First-principles data

AcSCl (F-43m, no. 216), +1% (111) biaxial strain | BEEF-vdW | volume per atom: 30.0 Å3/atom
LaIrGa3 (I4mm, no. 107) | LAK | volume per atom: 20.7 Å3/atom
Mo4Cu (P-1, no. 2) | EAM (force field) | volume per atom: 15.3 Å3/atom
hcp barium (P63/mmc, no. 194) | r²SCAN-L | volume per atom: 64.5 Å3/atom [experimental value: Ba (Im-3m): volume = 62.50 Å³/atom (5 K, diffraction)]
BaMgPd2Zn2 (P-3m1, no. 164) | LDA | volume per atom: 20.1 Å3/atom
VInF3 (Pm-3m, no. 221), -1% (111) biaxial strain | PBEsol | volume per atom: 14.1 Å3/atom
LiO2Cl (Cmcm, no. 63) | SevenNet-l3i5 (machine-learned potential) | volume per atom: 15.5 Å3/atom [experimental value: LiO2Cl (P42/ncm): volume = 14.35 Å³/atom (293 K, diffraction)]
NiAs-type TiAs (P63/mmc), at 2 GPa | PET-OMAD-S (machine-learned potential) (remark: doubtful: it relaxed to a cell whose proportions differ from the given one's by over 8%) | volume per atom: 16.8 Å3/atom
ordered W0.5Mo0.5Rh3 (P-6m2, no. 187) | r²SCAN+SOC | volume per atom: 14.0 Å3/atom
wurtzite aluminum arsenide (P63mc, no. 186), uniaxial strain ε = -2.4% along [0001] | PBEsol | volume per atom: 22.6 Å3/atom [experimental value: unstrained AlAs (F-43m): volume = 22.67 Å³/atom (diffraction)]
MnPdNi2 (P4/mmm, no. 123) | LDA | volume per atom: 11.5 Å3/atom
Ba4Zn2Bi3P (Cm, no. 8) | r2SCAN | volume per atom: 35.7 Å3/atom
In3GaN2Sb2 (C2/m) | LDA | volume per atom: 19.3 Å3/atom
RaCaPd2O6 (P3m1) | MS1 | volume per atom: 15.2 Å3/atom
NaScCdH6 (P-6) | BLYP | volume per atom: 10.8 Å3/atom
Pt4AgTiCu4 (Pmmm) | TM | volume per atom: 13.8 Å3/atom
BaZnBiH (P3m1, no. 156) | r2SCAN | volume per atom: 24.7 Å3/atom
Ca2AuSi (Fm-3m, no. 225) | HSE06 | volume per atom: 23.6 Å3/atom
ZrAgAl (P-6m2, no. 187), uniaxial strain ε = +1.5% along [0001] | BLYP | volume per atom: 19.9 Å3/atom
zinc telluride (P3m1, no. 156) | r2SCAN | volume per atom: 28.6 Å3/atom [experimental value: ZnTe (F-43m): volume = 28.22 Å³/atom (diffraction)]
PdNiIn2 (P4/mmm, no. 123) | PET-OMat-S (machine-learned potential) | volume per atom: 16.8 Å3/atom
lithium hexafluoroarsenate (Fm-3m, no. 225) | r2SCAN | volume per atom: 13.2 Å3/atom
Rb2NaTiOF5 (I4mm, no. 107) | r²SCAN+D3(BJ) | volume per atom: 14.9 Å3/atom
ordered Mg0.5Zn0.5GeO3 (C2/c, no. 15) | MACE-MPA-0 (machine-learned potential) | volume per atom: 12.1 Å3/atom